First-principles data

Formula & Space group & System & Method & Remark & Maximum zone-center phonon frequency (no LO-TO splitting) [cm^-1] & measured \\
\hline
tetragonal GaSnTe₂ & P4/mmm, tetragonal & - & vdW-DF-cx & without LO-TO splitting & 102 & - \\
monoclinic MnCoSb₄ & P2/m, monoclinic & - & MACE-MPA-0 (machine-learned potential) & without LO-TO splitting & 249 & - \\
orthorhombic Ga₄BiAs₂Sb & Pmm2, orthorhombic & - & DFT-PBEsol & without LO-TO splitting & 236 & - \\
monoclinic CuCo₂GaO₄ & C2/m, monoclinic & - & PET-MAD-S 1.6 (machine-learned potential) & without LO-TO splitting & 664 & - \\
orthorhombic CoMoSi₄ & Cmmm, orthorhombic & - & DFT-PBEsol & without LO-TO splitting & 423 & - \\
ReSSe & R3m & - & optB88-vdW & without LO-TO splitting & 350 & - \\
trigonal TaSi₄C₅ & P3m1, trigonal & - & GFN1-xTB (tight binding) & without LO-TO splitting & 810 & - \\
L10 NiCu & P4/mmm, tetragonal & (001) biaxial strain, ε = -0.8% & DFT-r2SCAN & without LO-TO splitting & 288 & - \\
BaCaHf2O6 & P4/mmm & - & SevenNet-l3i5 (machine-learned potential) & without LO-TO splitting & 797 & - \\
AlSn & P-6m2 & -4.5% uniaxial strain along [0001], other dimensions held & PET-OMAD-S (machine-learned potential) & without LO-TO splitting & 247 & - \\
trigonal elemental selenium & P3₂21, trigonal & (0001) biaxial strain, ε = -3.6% & PBE+D3(BJ) & without LO-TO splitting & 196 & unstrained Se (chain-structured selenium, P3121): highest zone-centre phonon = 236 cm⁻¹ (powder, Raman spectroscopy) \\
Rb2ZrWCl6 & P-3m1 & - & MACE-MPA-0 (machine-learned potential) & doubtful: it relaxed to a cell whose proportions differ from the given one's by over 8%; without LO-TO splitting & 259 & - \\
tetragonal TiWNbCo₉ & P4mm, tetragonal & - & MACE-MPA-0 (machine-learned potential) & without LO-TO splitting & 276 & - \\
CuAu-I-type Ga₂SbAs & - & +2.25% shear, axes [110] and [001] & PET-MAD-S 1.6 (machine-learned potential) & without LO-TO splitting & 247 & - \\
BaScBO3F2 & P-62c & - & DFT-r2SCAN & without LO-TO splitting & 1260 & - \\
cubic BaCaTi₂O₆ & Fm3̄m, cubic & at the lattice parameters of BaSrTi₂O₆ & PET-OMAD-S+D3(BJ) (machine-learned potential) & without LO-TO splitting & 803 & - \\
tetragonal In₄GaAs₂P₃ & I4̄m2, tetragonal & - & DFT-PBE & without LO-TO splitting & 315 & - \\
tetragonal palladium(II) sulfide & P4₂/mmc, tetragonal & - & DFT-PBEsol & without LO-TO splitting & 410 & PdS (tetragonal PdS, P42/m): highest zone-centre phonon = 400.1 cm⁻¹ (ceramic, 10 K, Raman scattering) \\
trigonal zinc germanium dinitride & P3m1, trigonal & at the lattice parameters of ZnSiN₂ & DFT (LDA) & without LO-TO splitting & 866 & unstrained ZnGeN2 (Pna21): highest zone-centre phonon = 785.9 cm⁻¹ (single crystal, polarized micro-Raman) \\
YTlBr4 & Cmmm & +1.5% uniaxial strain along [001] & DFT-PBEsol & without LO-TO splitting & 194 & - \\
zinc blende SnGe & - & +3% (001) biaxial strain, out-of-plane dimension fixed & DFT-PBEsol & without LO-TO splitting & 211 & - \\
orthorhombic ScGe₂TaO₆ & Amm2, orthorhombic & - & MACE-MPA-0 (machine-learned potential) & without LO-TO splitting & 668 & - \\
rhombohedral GaAl₃O₆ & R3, rhombohedral & (0001) biaxial strain, ε = -1.5% & DFT (LDA) & without LO-TO splitting & 758 & - \\
hexagonal Nb₆AlSiC₄ & P6̄m2, hexagonal & - & PET-MAD-S 1.6 (machine-learned potential) & without LO-TO splitting & 580 & - \\
trigonal CdSiCSe & P3m1, trigonal & - & MACE-MPA-0 (machine-learned potential) & without LO-TO splitting & 710 & - \\
hexagonal tungsten disulphide & P6₃/mmc, hexagonal & +4.5% (0001) biaxial strain, out-of-plane dimension fixed & PBE+D3(BJ) & without LO-TO splitting & 413 & unstrained WS2 (P63/mmc): highest zone-centre phonon = 438.3 cm⁻¹ (powder, 300 K, infrared reflectance) \\
orthorhombic In₂GaSb₂As & Imm2, orthorhombic & - & PET-OMAD-S+D3(BJ) (machine-learned potential) & without LO-TO splitting & 231 & - \\
cubic KBiNb₂O₆ & Fm3̄m, cubic & - & MACE-MPA-0 (machine-learned potential) & without LO-TO splitting & 691 & - \\
Ta2NbMoCo8 & P3m1 & - & PET-OMat-S (machine-learned potential) & without LO-TO splitting & 364 & - \\
trigonal ZrSi₅Ge₆ & P3m1, trigonal & - & PET-OMat-S (machine-learned potential) & without LO-TO splitting & 388 & - \\
cubic titanium mononitride & Fm3̄m, cubic & at the lattice parameters of InN & SCAN & without LO-TO splitting & 222 & - \\
2H-copper indium oxide & P6₃/mmc, hexagonal & uniaxial strain ε = +3% along [0001] & DFT-PBE & without LO-TO splitting & 628 & unstrained CuInO2 (3-layer polytype, R-3m): highest zone-centre phonon = 678 cm⁻¹ (powder, Raman) \\